MACE-MPA-0+D3(BJ) (machine-learned potential) gives Bi5SbS2Te7 (Cm, #8) a GH of 17.13 GPa, a Hill Young's modulus EH of 44.65 GPa and a Poisson's ratio νH in the Hill approximation of 0.303.
MACE-MPA-0+D3(BJ) (machine-learned potential) predicts that Ga2SSeTe (Cc, #9) has a GH of 21.19 GPa, a Hill Young's modulus EH of 53.08 GPa, a Poisson's ratio νH in the Hill approximation of 0.253, a polycrystalline longitudinal sound velocity of 3.639 km/s, a shear sound speed (polycrystalline) of 2.094 km/s and a Debye temperature derived from elastic moduli of 233.8 K.
r2SCAN gives AlNb2C (Cm, #8) a GH of 116.7 GPa, a Hill Young's modulus EH of 289.4 GPa, a Poisson's ratio νH in the Hill approximation of 0.239, a polycrystalline longitudinal sound velocity of 7.289 km/s, a shear sound speed (polycrystalline) of 4.267 km/s and a Debye temperature derived from elastic moduli of 576.9 K. Experimentally, AlNb2C (211 MAX phase, P63/mmc) has a transverse speed of sound of 4306 m/s. Experimentally, AlNb2C (P63/mmc) has a shear modulus of 117 GPa (polycrystal, ultrasonic speeds of sound), a Young's modulus of 286 GPa (polycrystal, ultrasonic speeds of sound), a Poisson's ratio of 0.21, a longitudinal speed of sound of 7.12 km/s (by ultrasonic pulse echo, on a polycrystal) and a Debye temperature of 540 K (polycrystal, calorimetric, low-temperature heat capacity).
MACE-MPA-0 (machine-learned potential) gives Mg4Rh8AlSi3 (Pm-3m, #221) a GH of 83.96 GPa, a Hill Young's modulus EH of 217.7 GPa, a maximum zone-centre phonon frequency ω_max of the modelled cell of 369.6 cm^-1, a mixing energy relative to MgRh2Si and MgRh2Al in the Fm-3m structure of -10.22 meV/atom, a Poisson's ratio νH in the Hill approximation of 0.297 and a polycrystalline longitudinal sound velocity of 6.100 km/s.
PBEsol predicts that U3ReO12 (Im-3m) has a GH of 59.53 GPa, a Hill Young's modulus EH of 159.2 GPa, a maximum zone-centre phonon frequency ω_max of the modelled cell of 725.8 cm^-1, a maximum local spin moment of 0.154 μB, a Poisson's ratio νH in the Hill approximation of 0.337 and a polycrystalline longitudinal sound velocity of 5.957 km/s.
PET-MAD-S 1.6 (machine-learned potential) gives Zr6Se3S (Amm2) a GH of 41.40 GPa, a Hill Young's modulus EH of 105.9 GPa, a maximum zone-centre phonon frequency ω_max of the modelled cell of 274.1 cm^-1, a mixing energy relative to Zr3Se2 and Zr3S2 in the I4/mmm structure of 8.941 meV/atom, a Poisson's ratio νH in the Hill approximation of 0.279 and a polycrystalline longitudinal sound velocity of 4.647 km/s.
SevenNet-0 (machine-learned potential) gives MgGa5O8 (F-43m, #216) a GH of 56.04 GPa, a Hill Young's modulus EH of 150.0 GPa, a single-crystal elastic constant C11 of 205.3 GPa, a single-crystal elastic constant C12 of 129.9 GPa, a single-crystal elastic constant C44 of 73.08 GPa and a Poisson's ratio νH in the Hill approximation of 0.339.
PBEsol predicts that BaSrSi (F-43m, #216) has a GH of 12.39 GPa, a Hill Young's modulus EH of 32.00 GPa, a single-crystal elastic constant C11 of 53.01 GPa, a single-crystal elastic constant C12 of 11.87 GPa, a single-crystal elastic constant C44 of 8.71 GPa and a Poisson's ratio νH in the Hill approximation of 0.291.
PET-OMat-S (machine-learned potential) gives Sc2Cu4AlGa5 (Cmmm) a GH of 52.88 GPa, a Hill Young's modulus EH of 133.6 GPa, a maximum zone-centre phonon frequency ω_max of the modelled cell of 400.4 cm^-1, a Poisson's ratio νH in the Hill approximation of 0.264, a polycrystalline longitudinal sound velocity of 5.120 km/s and a shear sound speed (polycrystalline) of 2.901 km/s.
PET-MAD-S 1.6 (machine-learned potential) predicts that YZn2Al2 (I4/mmm) has a GH of 51.25 GPa, a Hill Young's modulus EH of 127.7 GPa, a single-crystal elastic constant C11 of 151.7 GPa, a single-crystal elastic constant C12 of 41.20 GPa, a single-crystal elastic constant C13 of 61.34 GPa and a single-crystal elastic constant C33 of 122.1 GPa.
PET-OMat-S (machine-learned potential) predicts that Zr6B2CS3 (C2/m, #12) has a GH of 86.60 GPa, a Hill Young's modulus EH of 216.4 GPa, a Poisson's ratio νH in the Hill approximation of 0.249, a polycrystalline longitudinal sound velocity of 6.689 km/s, a shear sound speed (polycrystalline) of 3.865 km/s and a Debye temperature derived from elastic moduli of 505.2 K.
PET-MAD-S 1.6 (machine-learned potential) predicts that Zr4Rh4Sb3As (P-43m) has a GH of 60.89 GPa, a Hill Young's modulus EH of 159.0 GPa, a maximum zone-centre phonon frequency ω_max of the modelled cell of 228.4 cm^-1, a mixing energy relative to ZrRhSb and ZrRhAs in the F-43m structure of 9.707 meV/atom, a Poisson's ratio νH in the Hill approximation of 0.306 and a polycrystalline longitudinal sound velocity of 5.123 km/s.
SevenNet-0 (machine-learned potential) predicts that LaGa4Al (Cmcm, #63) has a GH of 13.83 GPa, a Hill Young's modulus EH of 38.50 GPa, a Poisson's ratio νH in the Hill approximation of 0.392, a polycrystalline longitudinal sound velocity of 3.592 km/s, a shear sound speed (polycrystalline) of 1.514 km/s and a Debye temperature derived from elastic moduli of 186.5 K.
HSE06 predicts that MgTe (P42/mnm, #136) (remark: doubtful: the cell is unstable against strain in DFT) has a GH of 6.12 GPa, a Hill Young's modulus EH of 17.32 GPa, a single-crystal elastic constant C11 of 34.04 GPa, a single-crystal elastic constant C12 of 32.57 GPa, a single-crystal elastic constant C13 of 29.01 GPa and a single-crystal elastic constant C33 of 61.90 GPa.
MACE-MPA-0 (machine-learned potential) predicts that LuCuIn (P-62m, #189) (remark: doubtful: the cell is unstable against strain in DFT) has a GH of 34.85 GPa, a Hill Young's modulus EH of 91.35 GPa, a single-crystal elastic constant C11 of 130.8 GPa, a single-crystal elastic constant C12 of 40.85 GPa, a single-crystal elastic constant C13 of 73.38 GPa and a single-crystal elastic constant C33 of 89.08 GPa.
PBEsol predicts that ordered Mg0.5Cd0.25Zn0.25O (P3m1, #156) has a GH of 31.59 GPa, a Hill Young's modulus EH of 87.02 GPa, a single-crystal elastic constant C11 of 163.5 GPa, a single-crystal elastic constant C12 of 93.79 GPa and a single-crystal elastic constant C13 of 94.21 GPa.
SevenNet-l3i5 (machine-learned potential) gives CsSmS2 (P63/mmc, #194) a GH of 20.93 GPa, a Hill Young's modulus EH of 53.15 GPa, a single-crystal elastic constant C11 of 69.82 GPa, a single-crystal elastic constant C12 of 23.70 GPa, a single-crystal elastic constant C13 of 22.41 GPa and a single-crystal elastic constant C33 of 69.32 GPa.
EAM (force field) predicts that CoPt2Cu (I4/mmm, #139) has a GH of 59.32 GPa, a Hill Young's modulus EH of 163.0 GPa, a single-crystal elastic constant C11 of 275.2 GPa, a single-crystal elastic constant C12 of 189.7 GPa, a single-crystal elastic constant C13 of 193.9 GPa and a single-crystal elastic constant C33 of 235.6 GPa.
MACE-MPA-0+D3(BJ) (machine-learned potential) gives perovskite YGaO3 (Pnma, #62) a GH of 86.34 GPa, a Hill Young's modulus EH of 224.7 GPa, a Poisson's ratio νH in the Hill approximation of 0.301, a polycrystalline longitudinal sound velocity of 7.028 km/s, a shear sound speed (polycrystalline) of 3.749 km/s and a Debye temperature derived from elastic moduli of 557.8 K.
SevenNet-0 (machine-learned potential) predicts that Co4Ni (Immm, #71) has a GH of 64.09 GPa, a Hill Young's modulus EH of 167.7 GPa, a Poisson's ratio νH in the Hill approximation of 0.308, a polycrystalline longitudinal sound velocity of 5.070 km/s, a shear sound speed (polycrystalline) of 2.669 km/s and a Debye temperature derived from elastic moduli of 401.1 K.
MACE-MPA-0 (machine-learned potential) predicts that β-MoNi4 has a GH of 91.00 GPa, a Hill Young's modulus EH of 240.1 GPa, a single-crystal elastic constant C11 of 311.0 GPa, a single-crystal elastic constant C12 of 155.6 GPa, a single-crystal elastic constant C13 of 188.8 GPa and a single-crystal elastic constant C33 of 304.1 GPa. As measured, Ni0.8Mo0.2 (alloy, Fm-3m) has a Young's modulus of 189 GPa (film, electrodeposited, 29 wt% Mo, about 6 nm grains, nanoindentation).
PET-OMat-S (machine-learned potential) predicts that In3FeIr4O14 (R-3m, #166) has a GH of 82.98 GPa, a Hill Young's modulus EH of 214.9 GPa, a maximum zone-centre phonon frequency ω_max of the modelled cell of 715.4 cm^-1, a Poisson's ratio νH in the Hill approximation of 0.295, a polycrystalline longitudinal sound velocity of 5.640 km/s and a shear sound speed (polycrystalline) of 3.042 km/s.
PET-MAD-S 1.6 (machine-learned potential) gives Sr2PbF6 (Immm) a GH of 31.85 GPa, a Hill Young's modulus EH of 83.61 GPa, a maximum zone-centre phonon frequency ω_max of the modelled cell of 328.4 cm^-1, a Poisson's ratio νH in the Hill approximation of 0.313, a polycrystalline longitudinal sound velocity of 4.600 km/s and a shear sound speed (polycrystalline) of 2.401 km/s.
PET-OMat-S (machine-learned potential) gives Nb4Co5Ni3 (Pm) a GH of 84.98 GPa, a Hill Young's modulus EH of 222.3 GPa, a maximum zone-centre phonon frequency ω_max of the modelled cell of 370.6 cm^-1, a mixing energy relative to NbCo2 and NbNi2 in the P63/mmc structure of 5.517 meV/atom, a Poisson's ratio νH in the Hill approximation of 0.308 and a polycrystalline longitudinal sound velocity of 5.807 km/s.
PET-MAD-S 1.6 (machine-learned potential) predicts that Ti4AlC2S (P-6m2, #187) has a GH of 121.3 GPa, a Hill Young's modulus EH of 286.0 GPa, a single-crystal elastic constant C11 of 302.7 GPa, a single-crystal elastic constant C12 of 68.40 GPa, a single-crystal elastic constant C13 of 77.97 GPa and a single-crystal elastic constant C33 of 282.3 GPa.
rigid-ion Morse (force field) gives ZrSnSiGeO8 (I-4m2, #119) a GH of 71.84 GPa, a Hill Young's modulus EH of 194.7 GPa, a single-crystal elastic constant C11 of 402.6 GPa, a single-crystal elastic constant C12 of 159.7 GPa, a single-crystal elastic constant C13 of 128.5 GPa and a single-crystal elastic constant C33 of 379.8 GPa.
N12 gives ordered Sr2Si0.5Ge0.5O4 (Cmmm, #65) a GH of 83.47 GPa, a Hill Young's modulus EH of 207.1 GPa, a maximum zone-centre phonon frequency ω_max of the modelled cell of 749.8 cm^-1, a mixing energy relative to Sr2SiO4 and Sr2GeO4 in the I4/mmm structure of -1.047 meV/atom, a Poisson's ratio νH in the Hill approximation of 0.241 and a polycrystalline longitudinal sound velocity of 6.599 km/s.
PET-OMat-S (machine-learned potential) gives Ni4AgS8 (F-43m) a GH of 24.08 GPa, a Hill Young's modulus EH of 64.79 GPa, a single-crystal elastic constant C11 of 90.45 GPa, a single-crystal elastic constant C12 of 59.39 GPa, a single-crystal elastic constant C44 of 32.32 GPa and a Poisson's ratio νH in the Hill approximation of 0.345.
SevenNet-l3i5 (machine-learned potential) predicts that Sc3Te (Cmcm, #63) has a GH of 21.85 GPa, a Hill Young's modulus EH of 59.21 GPa, a Poisson's ratio νH in the Hill approximation of 0.355, a polycrystalline longitudinal sound velocity of 4.642 km/s, a shear sound speed (polycrystalline) of 2.202 km/s and a Debye temperature derived from elastic moduli of 255.1 K.
MACE-MPA-0 (machine-learned potential) predicts that RbLi2BiCl6 (R-3) has a GH of 6.72 GPa, a Hill Young's modulus EH of 17.41 GPa, a single-crystal elastic constant C11 of 29.33 GPa, a single-crystal elastic constant C12 of 10.30 GPa, a single-crystal elastic constant C13 of 7.63 GPa and a single-crystal elastic constant C33 of 20.14 GPa.
PBEsol gives Hf2Pt2InSb (I-42d, #122) a GH of 66.90 GPa, a Hill Young's modulus EH of 175.0 GPa, a single-crystal elastic constant C11 of 227.0 GPa, a single-crystal elastic constant C12 of 114.2 GPa, a single-crystal elastic constant C13 of 114.1 GPa and a single-crystal elastic constant C33 of 224.7 GPa.
MACE-MPA-0 (machine-learned potential) gives Co2PdNi2 (I4/mmm, #139) a GH of 97.58 GPa, a Hill Young's modulus EH of 251.6 GPa, a single-crystal elastic constant C11 of 341.8 GPa, a single-crystal elastic constant C12 of 95.59 GPa, a single-crystal elastic constant C13 of 161.8 GPa and a single-crystal elastic constant C33 of 270.1 GPa.